Calculated properties

hybrid DFT (HSE06) predicts that trigonal CsAgSnCl6 (P312) (under +6.75% shear between [11-20] and [1-100]) has a calculated Eg^dir of 3.301 eV.
DFT (LDA) predicts that MgScNO (Pmma) has a calculated Eg^dir of 2.104 eV.
hybrid DFT (HSE06) predicts that monoclinic K4H2ClBr (P2/m) (at 4 gigapascals) has a calculated Eg^dir of 5.279 eV.
Measurements on LiGaS2 (orthorhombic Pna21) find a band gap of 4.15 eV (single crystal, optical absorption). QSGW gives tetragonal LiGaS2 (I-42d) a calculated Eg^dir of 5.372 eV.
hybrid DFT (HSE06) predicts that monoclinic ordered AgBSe0.5Te1.5 (C2) (+3% (001) biaxial strain) has a calculated Eg^dir of 1.779 eV.
r2SCAN-L gives ZrSn2Se6 (P-3m1) a calculated Eg^dir of 1.129 eV.
BEEF-vdW gives MgVPO2F8 (Cm) a calculated Eg^dir of 1.867 eV.
HSE12 gives rhombohedral CsNbO3 (R3m) (constrained to the TlNbO3 lattice) a calculated Eg^dir of 4.975 eV.